{"formula": "strontium scandate (SrSc2O4)", "sg": "Fd-3m", "xc": "HSE06", "theoretical smallest valence-to-conduction band gap at the same k-point [eV]": 5.730}
{"formula": "Ba2ZrGeO6", "sg": "P4/mmm", "xc": "PBEsol", "formation energy from the elements [eV atom⁻¹]": -2.86}
{"formula": "HfZrMoCo", "sg": "P4mm", "case": "on the lattice of HfZrMoRh", "xc": "MS-B86bl", "electronic DOS in a window of about ±0.2 eV centered on the Fermi energy [states/eV per atom]": 0.895, "mean carrier speed at the Fermi energy [10⁵ m/s]": 3.731, "spin polarization P close to the Fermi level [%]": -2.87, "highest spin moment of any atom [Bohr magnetons]": 1.214}
{"formula": "VRu3B", "sg": "Pm-3m", "xc": "LDA", "theoretical Eg [eV]": 0.00}
{"formula": "Ti2Al", "sg": "P6_3/mmc", "xc": "MS2", "electronic DOS in a window of about ±0.2 eV centered on the Fermi energy [states/eV per atom]": 1.037}
{"formula": "Sn6AsP5", "sg": "Cm", "xc": "rVV10", "formation energy from the elements [eV atom⁻¹]": 0.01}
{"formula": "Hf2AlO", "sg": "P6_3/mmc", "xc": "PBEsol", "remark": "without LO-TO splitting", "highest Γ-point phonon frequency [1/cm]": 473}
{"formula": "rhombohedral lanthanum aluminum oxide", "sg": "R-3c", "xc": "r2SCAN", "theoretical Eg [eV]": 4.38, "observed": "band gap = 5.6 eV (single crystal, optical measurement)"}
{"formula": "InSi3C3N", "sg": "Pm", "xc": "PET-OMat-S (machine-learned potential)", "bulk modulus B [GPa]": 183}
{"formula": "In2Si4O11", "sg": "P-1", "xc": "MACE-MPA-0+D3(BJ) (machine-learned potential)", "bulk modulus B [GPa]": 75}
{"formula": "Ca3NF3", "sg": "Pm-3m", "xc": "PBEsol", "theoretical Eg [eV]": 2.13}
{"formula": "YOsH6", "sg": "R-3m", "xc": "PBEsol", "remark": "without LO-TO splitting", "highest Γ-point phonon frequency [1/cm]": 2023}
{"formula": "TiCuZnCd", "sg": "Pmmm", "xc": "PBEsol", "bulk modulus B [GPa]": 115}
{"formula": "Hf3CO2", "sg": "Immm", "case": "biaxially strained by -1% in the (001) plane", "xc": "SCAN", "electronic DOS in a window of about ±0.2 eV centered on the Fermi energy [states/eV per atom]": 0.267}
{"formula": "Ni2Cu2Sn", "sg": "I4mm", "xc": "MACE-MPA-0 (machine-learned potential)", "formation energy from the elements [eV atom⁻¹]": 0.05}
{"formula": "AgSn2", "sg": "I4/mcm", "xc": "HSE12", "remark": "without LO-TO splitting", "highest Γ-point phonon frequency [1/cm]": 147}
{"formula": "MgZnSeS", "sg": "P1", "case": "constrained to the MgCdSeS lattice", "xc": "HSE06", "theoretical Eg [eV]": 2.38}
{"formula": "chalcopyrite AgAlSe2", "sg": "I-42d", "xc": "SOGGA11", "direction-averaged optical dielectric constant": 6.854, "static refractive index n(0) averaged over directions": 2.618, "observed": "refractive index = 2.47 (chalcopyrite)"}
{"formula": "Be2Zn", "sg": "Fd-3m", "xc": "HISS+SOC", "cell volume per atom [Å3/atom]": 9.9}
{"formula": "Ca2PI", "sg": "P-3m1", "xc": "TASK", "average electron effective mass [m0]": 0.65}
{"formula": "CsZnAs", "sg": "C2/m", "xc": "r2SCAN+D3(BJ)", "formation energy from the elements [eV atom⁻¹]": -0.54}
{"formula": "RbCuSe", "sg": "I4/mmm", "xc": "LDA", "remark": "doubtful", "hole eff. mass (directional harmonic avg.) [m0]": 2.251}
{"formula": "HgInF5", "sg": "Cmcm", "xc": "PBEsol", "elastic Debye temperature θD [K]": 211.8}
{"formula": "Ir2CuZn4", "sg": "Cmmm", "xc": "BLYP", "remark": "doubtful: it includes the strain energy of another functional's geometry", "formation energy from the elements [eV atom⁻¹]": -0.22}
{"formula": "Ni8Al3B", "sg": "P422", "xc": "r2SCAN", "electronic DOS in a window of about ±0.4 eV centered on the Fermi energy [states/eV per atom]": 0.675}
{"formula": "ScAgZrS4", "sg": "Imma", "xc": "TASK", "average electron effective mass [m0]": 0.41}
{"formula": "LuFeNO", "sg": "P4/mmm", "xc": "r2SCAN+rVV10", "formation energy from the elements [eV atom⁻¹]": -1.73}
{"formula": "La3BiS3", "sg": "C2/m", "xc": "r2SCAN", "cell volume per atom [Å3/atom]": 34.3}
{"formula": "KMg4Bi3", "sg": "R-3m", "xc": "HSE06", "softest optical mode frequency at q = 0 (negative if unstable) [1/cm]": 36.56}
{"formula": "Sn3Ge4C3", "sg": "Cm", "xc": "MACE-MPA-0 (machine-learned potential)", "G_VRH [GPa]": 23.49, "polycrystalline Young's modulus (Hill) [GPa]": 63.46, "Γ-point frequency of the computational cell's topmost phonon branch [1/cm]": 521.3, "Poisson's ratio (Voigt–Reuss–Hill average)": 0.351, "longitudinal acoustic velocity (polycrystalline average) [km/s]": 4.052, "speed of sound (shear waves, polycrystal) [km/s]": 1.942}
{"formula": "SrAg2S2", "sg": "I4/mmm", "xc": "PBEsol", "cell volume per atom [Å3/atom]": 20.5}
{"formula": "PtSi4C4Sn", "sg": "P3m1", "case": "biaxially strained by +1% in the (11-20) plane", "xc": "PET-OMat-S (machine-learned potential)", "cell volume per atom [Å3/atom]": 13.2}